Calculated properties

With r2SCAN, we obtain for spinel ZFO [Fd-3m, No. 227] an elastic constant C33 of 249 GPa, an elastic constant C44 of 90.3 GPa and an elastic constant C66 of 90.3 GPa. Experiment gives it a C44 of 75.9 GPa (single crystal, 0 K, ultrasound velocity).
Calculations on δ-molybdenum mononitride [P6<sub>3</sub>mc, No. 186] with rev-vdW-DF2 yield an elastic constant C33 of 750 GPa, an elastic constant C44 of 266 GPa and an elastic constant C66 of 178 GPa.
Calculations on hexagonal close-packed magnesium metal with LDA yield an elastic constant C33 of 71.2 GPa, an elastic constant C44 of 19.6 GPa and an elastic constant C66 of 18.3 GPa. When Mg (P63/mmc) is measured, the C33 is 61.35 GPa (single crystal, 300 K), the C44 is 16.4 GPa (experimental value quoted from the AIP Handbook) and the C66 is 16.8 GPa (hcp, single crystal, from (c11-c12)/2).
With r2SCAN, we obtain for antiferroelectric orthorhombic lead hafnate an elastic constant C33 of 269 GPa, an elastic constant C44 of 78.4 GPa and an elastic constant C66 of 89.1 GPa.
Calculations on CuSe3Br [Pmna] with r2SCAN+D3 yield an elastic constant C33 of 61.7 GPa, an elastic constant C44 of 16.4 GPa and an elastic constant C66 of 10.4 GPa.
Calculations on perovskite potassium trifluorozincate [Pm-3m, No. 221] with LAK yield an elastic constant C33 of 152 GPa, an elastic constant C44 of 35.5 GPa and an elastic constant C66 of 35.5 GPa. Measurements on KZnF3 (Pm-3m) find a C44 of 38.1 GPa.
Calculations on delta-niobium mononitride with OFR2 yield an elastic constant C33 of 708 GPa, an elastic constant C44 of 71.8 GPa and an elastic constant C66 of 71.8 GPa. Experimentally, it has a C44 of 117 GPa (295 K, neutron scattering).
With r2SCAN, we obtain for NaOsO3 [Pnma] an elastic constant C33 of 270 GPa, an elastic constant C44 of 73.1 GPa and an elastic constant C66 of 79.3 GPa.
Calculations on C15 CaAl<sub>2</sub> [Fd-3m, No. 227] with revTPSS yield an elastic constant C33 of 122 GPa, an elastic constant C44 of 44.3 GPa and an elastic constant C66 of 44.3 GPa.
Calculations on α-thallium metal with B3LYP yield an elastic constant C33 of 44.6 GPa, an elastic constant C44 of 5.5 GPa and an elastic constant C66 of 3.7 GPa. Experimentally, it has a C33 of 52.8 GPa (hexagonal, single crystal, 298 K, adiabatic), a C44 of 7.2 GPa (hexagonal, single crystal, 298 K) and a C66 of 2.7 GPa (hexagonal, single crystal, 298 K).
Calculations on galena (lead(II) sulfide) with rev-vdW-DF2 yield an elastic constant C33 of 140 GPa, an elastic constant C44 of 19.2 GPa and an elastic constant C66 of 19.2 GPa. In the lab, it shows a C44 of 25 GPa (single crystal).
Calculations on dimorphite (tetraarsenic trisulfide) with optB86b-vdW yield an elastic constant C33 of 15.6 GPa, an elastic constant C44 of 8.5 GPa and an elastic constant C66 of 7.5 GPa.
Calculations on diamond cubic Si [Fd-3m] with PBEsol yield an elastic constant C33 of 156 GPa, an elastic constant C44 of 73.5 GPa and an elastic constant C66 of 73.5 GPa. As measured, it has a C33 of 166.1 GPa (single crystal, sample axes, axes 1 and 2 not cube axes, laser ultrasonics group velocity) and a C44 of 79.6 GPa (single crystal, 298 K, adiabatic).
With B3LYP, we obtain for MgO [Fm-3m] an elastic constant C33 of 286 GPa, an elastic constant C44 of 156 GPa and an elastic constant C66 of 156 GPa. When it is measured, the C44 is 151.4 GPa (NaCl type, single crystal).
Calculations on A15 trimolybdenum silicide with BEEF-vdW yield an elastic constant C33 of 466 GPa, an elastic constant C44 of 112 GPa and an elastic constant C66 of 112 GPa. Measurements on it find a C44 of 130 GPa (single crystal, nanoindentation).
Calculations on yttrium nickel borocarbide [I4/mmm, No. 139] with revTPSS yield an elastic constant C33 of 286 GPa, an elastic constant C44 of 66.3 GPa and an elastic constant C66 of 144 GPa. Experimentally, it has a C33 of 256.1 GPa (77 K, ultrasonic phase method), a C44 of 64.4 GPa (single crystal, 300 K, resonant ultrasound spectroscopy) and a C66 of 142 GPa (single crystal, 300 K, resonant ultrasound spectroscopy).
With rev-vdW-DF2, we obtain for yttrium lithium fluoride [I4<sub>1</sub>/a, No. 88] an elastic constant C33 of 161 GPa, an elastic constant C44 of 40.1 GPa and an elastic constant C66 of 23.1 GPa. Experiment gives LiYF4 (I41/a) a C33 of 156 GPa (tetragonal, single crystal, 298 K), a C44 of 40.9 GPa (single crystal) and a C66 of 17.7 GPa (single crystal).
With HSE06, we obtain for Ba<sub>4</sub>Ru<sub>3</sub>O<sub>10</sub> [Cmce, No. 64] an elastic constant C33 of 158 GPa, an elastic constant C44 of 53.4 GPa and an elastic constant C66 of 45.4 GPa.
With LDA, we obtain for calcite-type zinc carbonate an elastic constant C33 of 175 GPa, an elastic constant C44 of 50.5 GPa and an elastic constant C66 of 80.0 GPa.
With r2SCANh, we obtain for gamma-tin(IV) nitride an elastic constant C33 of 298 GPa, an elastic constant C44 of 148 GPa and an elastic constant C66 of 148 GPa.
Calculations on alpha-gallium orthoarsenate with revPBE yield an elastic constant C33 of 79.4 GPa, an elastic constant C44 of 30.1 GPa and an elastic constant C66 of 18.3 GPa. Experiment gives it a C33 of 103.5 GPa (single crystal, Brillouin spectroscopy), a C44 of 30.7 GPa (single crystal, Brillouin spectroscopy) and a C66 of 19.12 GPa (single crystal, Brillouin spectroscopy).
With LDA, we obtain for monoclinic zirconium dioxide [P2<sub>1</sub>/c, No. 14] an elastic constant C33 of 244 GPa, an elastic constant C44 of 95.6 GPa and an elastic constant C66 of 141 GPa.
With LDA, we obtain for hcp Tm [P63/mmc] an elastic constant C33 of 104 GPa, an elastic constant C44 of 31.8 GPa and an elastic constant C66 of 32.1 GPa. Measurements on Tm (P63/mmc) find a C33 of 81.5 GPa (ultrasonic velocities at room temperature) and a C44 of 28.2 GPa (ultrasonic velocities at room temperature).
Calculations on rock-salt MgS [Fm-3m] with vdW-DF3-opt2 yield an elastic constant C33 of 151 GPa, an elastic constant C44 of 55.9 GPa and an elastic constant C66 of 55.9 GPa.
Calculations on zircon-type lutetium orthophosphate [I4<sub>1</sub>/amd, No. 141] with r2SCAN0 yield an elastic constant C33 of 416 GPa, an elastic constant C44 of 89.9 GPa and an elastic constant C66 of 23.7 GPa. In the lab, it shows a C33 of 382 GPa (Brillouin scattering), a C44 of 84.6 GPa (Brillouin scattering) and a C66 of 21.7 GPa (Brillouin scattering).
With B3LYP, we obtain for rock-salt cesium hydride an elastic constant C33 of 19.4 GPa, an elastic constant C44 of 6.1 GPa and an elastic constant C66 of 6.1 GPa.
Calculations on cesium tetrachlorocuprate(II) [Pnma, No. 62] with r2SCAN+D3 yield an elastic constant C33 of 28.0 GPa, an elastic constant C44 of 2.4 GPa and an elastic constant C66 of 4.5 GPa.
With rev-vdW-DF2, we obtain for rock-salt yttrium monosulfide [Fm-3m, No. 225] an elastic constant C33 of 250 GPa, an elastic constant C44 of 22.6 GPa and an elastic constant C66 of 22.6 GPa. As measured, it has a C44 of 30 GPa.
With PBEsol, we obtain for cubic strontium fluoride [Fm-3m, No. 225] an elastic constant C33 of 126 GPa, an elastic constant C44 of 31.6 GPa and an elastic constant C66 of 31.6 GPa. In the lab, it shows a C44 of 31.28 GPa (fluorite, single crystal, 300 K, ultrasonic).
Calculations on AlSb [F-43m] with rVV10 yield an elastic constant C33 of 75.3 GPa, an elastic constant C44 of 36.1 GPa and an elastic constant C66 of 36.1 GPa. Measurements on it find a C44 of 41.55 GPa (sphalerite, 300 K, ultrasonic wave propagation).
Calculations on rock-salt calcium selenide [Fm-3m, No. 225] with PBE yield an elastic constant C33 of 105 GPa, an elastic constant C44 of 26.9 GPa and an elastic constant C66 of 26.9 GPa.
With B3LYP, we obtain for CsCl-type LaAg [Pm-3m, No. 221] an elastic constant C33 of 72.8 GPa, an elastic constant C44 of 20.8 GPa and an elastic constant C66 of 20.8 GPa. In the lab, it shows a C44 of 20.9 GPa (270 K, elastic constant measurement).